## NaBr (#225), same cell size and shape as NaCl
HSE06@PBE results
calculated band gap: 6.0 eV
experiment: unstrained NaBr (rock-salt, Fm-3m): band gap 7.5 eV (approximate)

## Hf2Pd (I4/mmm), -0.5% biaxial strain in the (001) plane
GGA-PBEsol results
resistivity times mean free path, ρλ (in the basal plane): 12.13 10⁻¹⁶ Ω m²
resistivity times mean free path, ρλ (along c): 12.06 10⁻¹⁶ Ω m²
energy relative to the unstrained cell: 0.587 meV/atom
mean in-plane stress, positive in tension: -0.849 GPa

## zinc-blende BP (#216)
r²SCAN results
hole mass (harmonic mean over directions): 0.259 m_e

## MgZnO2 (R-3m), -0.75% biaxial strain in the (11-20) plane
GGA-PBEsol results
energy relative to the unstrained cell: 1.286 meV/atom
mean in-plane stress, positive in tension: -2.627 GPa

## hexagonal Na3Sb
r²SCAN results
volume: 29 Å³ per atom
experiment: volume 29.48 Å³/atom (diffraction)

## Sr2ZnN2 (#139), +2.25% (001) biaxial strain
HSE06@PBE results
calculated smallest direct gap: 1.778 eV

## SrCd2Ge2 (#139)
PET-OMAD-S (machine-learned potential) results
volume: 23 Å³ per atom
experiment: volume 24.18 Å³/atom (diffraction)

## AlB2-type MgB2, under 10 GPa pressure
WC results
lowest optical phonon at the zone centre (negative if imaginary): 392.4 cm⁻¹

## HfTiCN (#156)
GGA-PBEsol results
volume: 11 Å³ per atom

## half-Heusler TiNiSi, [001] axis strained uniaxially by +2.4%
GGA-PBEsol results
lowest optical phonon at the zone centre (negative if imaginary): 295.3 cm⁻¹
mean lattice thermal conductivity at 300 K: 33.87 W/(m K)
lattice thermal conductivity across the c axis at 300 K: 34.70 W/(m K)
lattice thermal conductivity along the c axis at 300 K: 32.21 W/(m K)
mean lattice thermal conductivity at 300 K with a single isotope of each element: 38.60 W/(m K)

## ordered In0.25Al0.75Sb0.5As0.5 (#115)
PBE+D3(BJ) results
remark: without LO-TO splitting
top optical phonon: 352 cm⁻¹

## L12 PdCu3 (#221), same cell size and shape as AuCu3
GGA-PBE results
density of states within about 0.2 eV of the Fermi level: 0.360 states/eV per atom